Simulation summary

akimotoite (MgSiO3) (R-3) by DFT-PBEsol (remark: doubtful) → directionally averaged hole effective mass (harmonic mean) 2.364 m0
HfTi3Al2C2 (P3m1) by DFT-PBEsol → intrinsic resistivity at 300 K 13 μΩ cm
rock-salt CaO (Fm-3m), at 15 GPa by GW (G₀W₀@PBE) → calculated minimum vertical band gap 6.261 eV [observed: CaO (Fm-3m) at ambient pressure: smallest direct gap = 7.08 eV (assigned to Γ though others put the least direct gap at X, at an unstated temperature)]
ZrNi2Al (Fm-3m, no. 225) by DFT-PBEsol → atomic volume 14 Å³ per atom
tetragonal LaC2 (I4/mmm) by DFT-PBEsol (remark: without LO-TO splitting) → ω_max(Γ) 1656 cm-1
hawleyite (CdS) by PBE0@PBE → calculated band gap 2.8 eV [observed: band gap = 2.4 eV (sphalerite)]
sphalerite ZnTe by DFT-PBEsol → C44 32.29 GPa, ν_VRH 0.299, longitudinal wave velocity of the polycrystalline aggregate 3.830 km s⁻¹, transverse sound velocity v_t of the polycrystalline aggregate 2.050 km s⁻¹, Debye temperature from elastic wave velocities 224.8 K [observed: C44 = 31.1 GPa (cubic, single crystal, 298 K), Poisson's ratio = 0.3 (isotropic average of measured elastic constants), longitudinal speed of sound = 3.8 km/s (298 K), Debye temperature = 220 K (from elastic constants, from measured elastic constants)]
Ti2CuAg (P4/mmm, no. 123) by DFT-r2SCAN (remark: doubtful) → total EPC strength λ 0.767
zinc blende BN, at 4 GPa by DFT-PBEsol → atomic volume 6 Å³ per atom [observed: BN (F-43m) at ambient pressure: volume = 5.91 Å³/atom (diffraction)]
Hf2Si (I4/mcm, no. 140) by DFT-r2SCAN → intrinsic resistivity at 300 K 23 μΩ cm
Al2Ir (P4/mmm, no. 123) by DFT-PBEsol → transverse sound velocity v_t of the polycrystalline aggregate 3.102 km s⁻¹, Debye temperature from elastic wave velocities 401.5 K
TiC2 (P6/mmm, no. 191) by DFT (LDA) → density of states within about 0.2 eV of the Fermi energy 0.347 states/eV per atom, mean Fermi speed 4.904 10⁵ m/s
BeAl2Rh3 (P-3m1, no. 164) by LAK → density of states within about 0.4 eV of the Fermi energy 0.180 states/eV per atom
cubic BAs (F-43m, no. 216), (001)-plane biaxial strain: +2.4% by DFT-r2SCAN → atomic volume 14 Å³ per atom [observed: unstrained BAs (F-43m): volume = 13.63 Å³/atom (diffraction)]
wurtzite ZnSe (P63mc) by PBE+D3(BJ) (remark: doubtful: it includes the strain energy of another functional's geometry) → energy relative to zinc blende 6.96 meV per atom
ordered Ge0.25Si0.75 (P3m1, no. 156), (0001)-plane biaxial strain: -2% by GFN1-xTB (tight binding) → calculated band gap 0.3 eV
Al2GaN3 (I4/mmm, no. 139) by DFT-PBEsol → static relative permittivity 24
bcc Rb by DFT-PBEsol → density of states within about 0.2 eV of the Fermi energy 0.896 states/eV per atom, mean Fermi speed 7.294 10⁵ m/s
SnZrSe4 (I-4, no. 82) by DFT-PBEsol → K_0 14 GPa
NiCuAl (I4mm, no. 107) by BLYP → density of states within about 0.2 eV of the Fermi energy 0.459 states/eV per atom, mean Fermi speed 6.705 10⁵ m/s
ZrTiNi2Sn2 (P-4m2, no. 115) by DFT-PBE → atomic volume 18 Å³ per atom
SbI (P63/mmc, no. 194) by DFT-PBE → density of states within about 0.2 eV of the Fermi energy 0.597 states/eV per atom
Li2CuAs (P63/mmc, no. 194) by PET-OMAD-S (machine-learned potential) (remark: without LO-TO splitting) → ω_max(Γ) 421 cm-1
SiC (P3m1) by mBJ → calculated band gap 2.7 eV [observed: SiC (4H polytype, P63mc): band gap = 3.26 eV]